Computed values

| Crystal | Space group | Case | Functional | Result | experimental value |
|---|---|---|---|---|---|
| LaBiOS$_2$ | P4/nmm, tetragonal | - | r2SCAN+rVV10 | mass density 6.26 g/cc; formation energy with respect to competing phases -5 meV atom⁻¹; cohesive energy 5.14 eV per atom | - |
| BeCN$_2$ | Fmm2, orthorhombic | - | r2SCAN | cell volume per atom 11.8 Å³ per atom | - |
| AgIO$_4$ | I4$_1$/a, tetragonal | - | r2SCAN+D4 | computed minimum direct band gap 0.69 eV | - |
| RbSbTe2 | R-3m | temperature: 300 | PET-OMAD, anharmonic (SCPH), static frequency at 300 K, on a structure that the potential relaxed and DFT didn't | static frequency of the lowest-lying zone-centre optic mode at room temperature by SCPH with a machine-learning interatomic potential 53 cm-1 | - |
| ZrO(SO$_4$) | Cmcm, orthorhombic | - | r2SCAN+D4 | magnetic moment 0.00 μB/atom | - |
| MgGeO3 | R3c | - | HSE06 | computed E$_g$ 4.64 eV | MgGeO3 (Pbca): optical gap = 5.68 eV (polycrystal, 295 K, diffuse reflectance) |
| RbGaO2 | Cmce | - | r2SCAN | computed minimum direct band gap 3.58 eV | - |
| PbI2 | Pnma | - | r2SCAN+rVV10 | mass density 6.32 g/cc; formation energy with respect to competing phases 21 meV atom⁻¹; cohesive energy 2.71 eV per atom | PbI2 (P-3m1): cohesive energy = 2.02 eV per atom (heats of formation); PbI2 (hexagonal, P-3m1): density = 6160 kg/m³ (298 K) |